Simulation summary

14H-SiC, (0001) in-plane biaxial strain of -1.6% | PBE0@PBE | theoretical minimum direct energy gap: 4.582 eV; vs measured: unstrained SiC (cubic, F-43m): smallest direct gap = 6.0 eV (300 K)
BeCd3S2Se2 [P3m1], -0.5% biaxial strain in the (11-20) plane | HSE06@PBE | theoretical minimum direct energy gap: 1.825 eV
Mg₂ZnO₃ [P3̄m1, no. 164], uniaxially strained by +2% along [0001], zero transverse strain | PBE | theoretical minimum direct energy gap: 2.797 eV
WSeTe [P6̄m2, no. 187] | GW (G0W0 from PBE) | theoretical minimum direct energy gap: 1.087 eV
BiAsO₄ [I4̄, no. 82], 1 GPa | HSE06 | theoretical minimum direct energy gap: 4.391 eV
AuAlF₄ [Cmmm, no. 65] | PBEsol | theoretical minimum direct energy gap: 0.760 eV
K₂Ge₂Si₂O₇ [P3̄m1, no. 164] | PBE | theoretical minimum direct energy gap: 3.787 eV
ZrSi7C8 [P3m1] | GFN1-xTB (tight binding) | theoretical minimum direct energy gap: 0.837 eV
SnWO₅ [Cc, no. 9], -2% uniaxial deformation along [010] | HSE06@PBE | theoretical minimum direct energy gap: 3.478 eV
Ge₄Si₃ [R3m, no. 160], (0001) in-plane biaxial strain of -3.6% | HSE06 | theoretical minimum direct energy gap: 1.787 eV
monoclinic HfO₂, -2% uniaxial deformation along [001] | PBEsol | theoretical minimum direct energy gap: 4.156 eV; vs measured: unstrained HfO2 (monoclinic, P21/c): smallest direct gap = 5.61 eV (powder, 300 K, diffuse reflectance)
alpha-GeTe [R3m], -2.4% biaxial strain in the (10-10) plane, other dimensions held | PBEsol (remark: doubtful: the gap is so narrow that the bands may be crossed or inverted) | theoretical minimum direct energy gap: 0.214 eV
ordered K₁.₅Na₁.₅Cu₃As₂ [Cm, no. 8] | HSE06 | theoretical minimum direct energy gap: 1.524 eV
WMoS4 [Pm], +0.75% biaxial strain in the (001) plane | PBE+D3(BJ) | theoretical minimum direct energy gap: 1.619 eV; vs measured: unstrained Mo0.5W0.5S2 (alloy, P63/mmc): smallest direct gap = 1.86 eV (300 K, A exciton transition energy, exciton binding not added)
ordered Mg₀.₅Zn₀.₅HfO₃ [R3, no. 146], (0001) in-plane biaxial strain of -2.4% | PBEsol | theoretical minimum direct energy gap: 4.645 eV
ZrSSe [P3m1] | HSEsol | theoretical minimum direct energy gap: 1.949 eV